Calculated properties

Q: What does vdW-DF-cx give for the (110) surface of MgZrIrAl (F-43m) (4.5 Å film) (remark: doubtful: the gap is so narrow that the bands may be crossed or inverted)?
A: The calculated E_gap is 0.03 eV.

Task: estimate the DFT-HSE06 result for the (100) PdAu2In surface (I-4m2, No. 119) (film 8.2 angstroms in thickness).
Answer: calculated E_gap 0.00 eV

Q: What does HISS give for the (010) Sn2Ge3Te5 surface (Cm, No. 8) (film 4.3 angstroms in thickness)?
A: The calculated E_gap is 0.91 eV.

Task: estimate the HISS result for a (11-20) film of CdInPSe (about 8 Å thick (on the ordered crystal's own axes), with Sb for the outermost P).
Answer: calculated E_gap 2.27 eV

Q: What does DFT-HSE06 give for the (100) TiGeO4 surface (I-4m2, No. 119) (film 7.4 angstroms in thickness)?
A: The calculated E_gap is 4.82 eV.

Task: estimate the HSE12 result for the (010) Sr2GaSbP surface (P2_1/m, No. 11) (film 8.8 angstroms in thickness).
Answer: calculated E_gap 1.38 eV

Task: estimate the HISS result for the (110) FrTlCl3 surface (Fm-3m, No. 225) (film 11.7 angstroms in thickness).
Answer: calculated E_gap 2.25 eV

Task: estimate the DFT-HSE06 result for Ca3In3Sn2 (Cmcm, No. 63).
Answer: calculated E_gap 0.00 eV

Q: What does rVV10 give for a 2D form of Co2Te2ClBr (Pmm2, No. 25) (number of layers: 1)?
A: The calculated E_gap is 0.00 eV.

Task: estimate the HSE12s result for the (110) monoclinic wolframite scandium orthoniobate surface (film 3.7 angstroms in thickness).
Answer: calculated E_gap 5.22 eV
In the lab, bulk ScNbO4 (monoclinic wolframite-type, P2/c) shows a band gap of 4.8 eV (powder, UV-vis diffuse reflectance).

Task: estimate the DFT-HSE06 result for the (10-10) MoCr2 surface (P6_3/mmc, No. 194) (film 4.1 angstroms in thickness).
Answer: calculated E_gap 0.00 eV

Q: What does r2SCAN+SOC give for the (10-10) surface of La3RhIn3Sn2 (P-62m) (13.3 Å film)?
A: The calculated E_gap is 0.00 eV.

Task: estimate the DFT-HSE06 result for Rb2TlCl5 (I4mm).
Answer: calculated E_gap 3.48 eV

Q: What does DFT-PBEsol give for the (001) BiF2Cl surface (Cmcm, No. 63) (film 3.6 angstroms in thickness)?
A: The calculated E_gap is 2.92 eV.

Q: What does DFT-HSE06 give for Al4AsSb3 (I-42m, No. 121)?
A: The calculated E_gap is 1.67 eV.

Q: What does HSE12s give for Ta3Pd (Cmmm, No. 65)?
A: The calculated E_gap is 0.00 eV.